We ran r²SCAN on monoclinic TiZrBa2S6 in Pc, no. 7 and found that its volume is 23.8 Å³ per atom.

We ran r²SCAN on orthorhombic Rb2B3C22 in Cmmm, no. 65 and found that its volume is 14.7 Å³ per atom.

We ran HSE06 on InAlP2 in Pmc21 and found that its volume is 22.9 Å³ per atom.

We ran r²SCAN+rVV10 on trigonal Hf2CsP3 in P-3m1, no. 164 and found that its volume is 23.2 Å³ per atom.

When Ga3Nb (I4/mmm) is measured, the volume is 15.69 Å³/atom (diffraction). We ran r²SCAN on TiAl3-type Ga3Nb and found that its volume is 15.7 Å³ per atom.

We ran r²SCAN+rVV10 on HgAl2SiAs4 in I-4 and found that its volume is 23.2 Å³ per atom.

We ran r²SCAN on orthorhombic SnInAgSeS3 in Ima2, no. 46 and found that its volume is 23.4 Å³ per atom.

We ran r²SCAN on rhombohedral Co16Si15As in R3, no. 146 (no spin) and found that its volume is 10.6 Å³ per atom.